DFT results

In the lab, Ca2P2O7·2H2O (P-1) shows a volume of 11.17 Å³/atom (diffraction). Ca2P2O7·2H2O (space group P-1) was studied in the RPA on the volume (on r2SCAN's orbitals), where its V0 (RPA) equals 11.11 Å3/atom.
MgAl2Te4 (space group I-4) was studied in the Wannier-Mott model (on r2SCAN's masses and permittivity) (remark: by the Wannier-Mott model), where its calculated excitonic binding energy entering the optical bandgap equals 0.10 eV.
La3Ni2Cu3 (space group Cmcm) was studied in DFT-r2SCAN, where its E_f equals -0.22 eV per atom.
Within r2SCAN+rVV10, Zn8Te7S (space group P-42m) is found to have a net magnetization of 0.00 Bohr magnetons per atom.
Within DFT-r2SCAN, Gd2Zr2O7 (space group Fd-3m) is found to have a largest local moment of 6.86 μB, a magnetization of 0.00 T and a min(E_non-FM) − EFM of -2 meV per magnetic atom.
Within DFT-PBEsol, Nb5Ge4 (space group Pnma) is found to have an electron-phonon-coupling-weighted log-average phonon energy of 14.8 meV, a clean-limit London penetration depth of 95 nm, a superconducting coherence length in the clean limit of 42 nm, a Fermi-surface variation of the superconducting energy gap Δ of 15 % and a λ⟨ω²⟩ of 236 meV².
Pd4AgTe (space group P21/m) was studied in r2SCAN+rVV10, where its volume per atom equals 16.7 Å3/atom.
Sm2Mn2Fe15 (space group R-3m) was studied in PBEsol+DMFT at 600 K with a fixed double counting (remark: 4f levels left out; 4f moments left out), where its DMFT magnetic-ion character of the band-edge states (lesser of the two edge values, 0 if there is no gap or a broad band defines it) equals 0.00 % and its DMFT average long-lived local moment per Mn atom equals 3.28 μB.
Li3Ba3Cu4N4 (space group Immm) was studied in DFT-HSE06, where its calculated E_gap equals 0.00 eV.
Cu3TiSe4 (space group P-43m) was studied in DFT-r2SCAN, where its E_f equals -0.64 eV per atom.
Within r2SCAN+rVV10, LiCaP3O9 (space group P-1) is found to have a modulus of rigidity (G) of 35 GPa and a Young's modulus of elasticity of 87 GPa.
Measurements on In2O3 (R-3c) find an optical gap of 3.08 eV (rhombohedral (corundum-type), from the matched diffraction card and hexagonal indexing, powder, UV-visible absorption). Within GW (G0W0 from r2SCAN), rh-diindium trioxide is found to have a calculated E_gap of 3.04 eV.